Simulation summary

1. lithium antimonide Li2Sb (Cmcm, no. 63): the learned potential PET-MAD, at its own relaxed structure and not DFT's volume in a learned potential, at its own relaxed structure 19.82 Å³ per atom, formation energy in a learned potential, at its own relaxed structures -0.620 eV per atom, energy above rivals in a learned potential, at its own relaxed structures 53 meV per atom [measured: Li2Sb (P-62c): volume 19.83 Å³/atom (diffraction)]